wurtzite SiC, initial structure: wurtzite / DFT-PBEsol / energy difference ΔE with respect to the Cm phase: -265.4 meV per atom
LaLuO3 (P63/mmc), at 4 GPa / PBE0@PBE / calculated band gap: 5.74 eV [observed: LaLuO3 (perovskite, Pnma) at ambient pressure: optical gap 5.6 eV]
trigonal As1 Ga2 P1 (No. 156), [0001] axis strained uniaxially by +1.6% / PBE+D3+SOC / calculated minimum direct band gap: 0.816 eV [observed: GaP0.5As0.5 (alloy, F-43m): smallest direct gap 2.04 eV (polycrystal, 1e+17 carriers per cm³, 300 K, electroreflectance)]
1T-CrSe<sub>2</sub>, (0001) plane strained biaxially by -1.5% / vdW-DF-cx / magnetic moment per atom: 0.73 μB per atom
Cd4Mn2Se3Te3 (Pm), -1.2% biaxial strain in the (001) plane / DFT-PBE / magnetic moment per atom: 0.83 μB per atom
cubic Al1 O2 Rb1 (No. 227), (111) plane strained biaxially by +1.6% / PET-OMAD-S (machine-learned potential) / V/N: 16.7 Å3/atom [observed: unstrained Al1 O2 Rb1 (Fd-3m): volume 15.47 Å³/atom (diffraction)]
orthorhombic Ge1 Pt1 Si1 Ti1 (No. 31), [100] axis strained uniaxially by +1% / DFT-PBE / E<sub>strain</sub>: 0.511 meV per atom / uniaxial tensile stress (negative in compression): 1.131 GPa
Sn4SSe2Te (Pmmm) / SCAN / calculated band gap: 0.00 eV
orthorhombic Al2 As1 Ga4 P5 (No. 25) / PET-MAD-S 1.6 (machine-learned potential) / Debye temperature from elastic wave velocities: 425.7 K
VW3 (Cmmm), +2.4% biaxial strain in the (010) plane / r2SCAN+SOC / V/N: 15.7 Å3/atom
Sc2SeTe2 (R3m) / PET-OMAD-S+D3(BJ) (machine-learned potential) / lowest zone-center optical phonon frequency (negative if imaginary): 68.16 1/cm
Mo2 Re1 S6, sheet / DFT-PBEsol / mean density of states in a window of roughly ±0.2 eV centred on E<sub>F</sub>: 0.485 states/eV per atom
cubic Pt1 Si1 V1 (No. 216) / PET-OMat-S (machine-learned potential) / compression modulus: 168 GPa
Al2B3N5 (Cm), -1.5% biaxial strain in the (001) plane / DFT-PBE / lattice parameter a: 5.693 Å / lattice constant b: 2.631 Å / cell length c: 11.65 Å / crystal density: 2.977 g/cm³ / average nearest-neighbor distance ⟨d<sub>NN</sub>⟩: 1.556 Å / minimum distance from N to its nearest neighbors: 1.477 Å
tetragonal Ge1 O8 Si1 Sn2 (No. 82) / DFT-PBEsol / lowest zone-center optical phonon frequency (negative if imaginary): 97.76 1/cm / relative permittivity ε<sub>r</sub> (electronic contribution, averaged over directions): 4.806 / long-wavelength index of refraction (isotropic average): 2.192
tetragonal In1 Pb1 Se2 (No. 123) / MACE-MPA-0 (machine-learned potential) / G<sub>Hill</sub>: 18.16 GPa / E<sub>Hill</sub>: 48.22 GPa / stiffness matrix element C11: 69.58 GPa / stiffness matrix element C12: 43.66 GPa / stiffness matrix element C13: 25.42 GPa / stiffness matrix element C33: 90.36 GPa
hexagonal Co12 Hf2 P7 (No. 174) / DFT-PBEsol / magnetic moment per atom: 0.19 μB per atom
Al2AsSb (P-4m2), +2% uniaxial strain along [110], other dimensions held / DFT-HSE06 / calculated band gap: 1.37 eV
orthorhombic Ge1 O4 Si1 (No. 65) / PBE+D3(BJ) / V/N: 8.8 Å3/atom
VSe2, sheet / rSCAN / magnetic moment per atom: 0.33 μB per atom
scheelite-type KTcO<sub>4</sub>, at 9 GPa / DFT-PBE / change in cell volume: -21.48 %
BaFCl (P4/nmm), on the lattice of PbFCl / HSE06@PBE / calculated band gap: 6.49 eV
orthorhombic Fe1 Li2 O3 (No. 36), (100) plane strained biaxially by +2% / DFT-r2SCAN / largest single-site spin moment (m<sub>max</sub>): 3.076 μB
cubic O2 V1 (No. 225), at 6 GPa / LAK / magnetic moment per atom: 0.33 μB per atom
cubic MoO<sub>3</sub> / BLYP+U / lowest zone-center optical phonon frequency (negative if imaginary): -389.9 1/cm
MnCo4Ni3 (P-4m2) / PET-OMat-S (machine-learned potential) (remark: without LO-TO splitting) / highest optical phonon frequency at Γ: 270 1/cm
cubic Al1 Mo6 Ti1 (No. 200), [111] axis strained uniaxially by +3% / PBE+D2 / mean density of states in a window of roughly ±0.2 eV centred on E<sub>F</sub>: 0.717 states/eV per atom
trigonal Cl2 Ti1 (No. 164), at 1.5 GPa / DFT (LDA) / mean density of states in a window of roughly ±0.2 eV centred on E<sub>F</sub>: 0.642 states/eV per atom
tetragonal Cd1 Se2 Zn1 (No. 115) / DFT (LDA) / calculated minimum direct band gap: 0.705 eV [observed: Cd1 Se2 Zn1 (alloy, F-43m): band gap 2.1 eV (experimental value quoted from Adachi's 2009 compilation)]
Ga1 Te1, sheet, +3% in-plane biaxial strain / SevenNet-l3i5+D3(BJ) (machine-learned potential) (remark: without LO-TO splitting) / highest optical phonon frequency at Γ: 253 1/cm
tetragonal Cu6 Nb1 Ta1 Te8 (No. 111) / DFT-PBEsol / lowest zone-center optical phonon frequency (negative if imaginary): 37.37 1/cm
tetragonal Al2 Lu1 O6 Sc1 (No. 121) / DFT-PBEsol / crystal density: 6.419 g/cm³ / average nearest-neighbor distance ⟨d<sub>NN</sub>⟩: 1.929 Å / lattice parameter a: 5.129 Å / cell length c: 7.274 Å / mean distance between the scandium site and the 12 closest atoms: 2.580 Å